Calculated properties

* monoclinic LuOF: r²SCAN+D4 calculated least direct gap 5.31 eV
* Al<sub>2</sub>Cu<sub>3</sub>Te<sub>4</sub>I [I-4m2, no. 119]: r²SCANh magnetic moment 0.0 μB/atom
* TlUO3 [Fd-3m]: DFT (r2SCAN) largest atomic moment 0.84 μB, magnetisation 0.00 T, size of the spin polarisation at Fermi level 0.0 %, lead of parallel spins over the best other order -9 meV per magnetic atom
* ZnLa<sub>6</sub>C<sub>3</sub> [R-3, no. 148]: DFT (r2SCAN) volume 28 Å³/atom
* Rb2TlAuS2 [C2]: r²SCAN+rVV10 magnetic moment 0.0 μB/atom
* UAgF<sub>6</sub> [Ia-3, no. 206]: r²SCAN+U (remark: the magnetic order is undecided) magnetic moment 0.1 μB/atom
* BaGe<sub>2</sub> [Pnma, no. 62]: DFT (r2SCAN) formation energy -0.6 eV/atom
* ZnSiSb2 [I-42d]: DFT (r2SCAN) density 5.10 g/cm³, energy above competing phases 45 meV/atom, cohesive energy 2.84 eV/atom
* FeAuF6 [I4/m]: r²SCAN+U magnetic moment 0.0 μB/atom
* Ni<sub>9</sub>La<sub>2</sub>B<sub>6</sub> [R-3m, no. 166]: DFT-PBE volume 12 Å³/atom
* calomel (HgCl): rev-vdW-DF2 volume 28 Å³/atom [expt.: volume = 27.35 Å³/atom (diffraction)]
* YPt5 [P6/mmm]: DFT (r2SCAN) volume 18 Å³/atom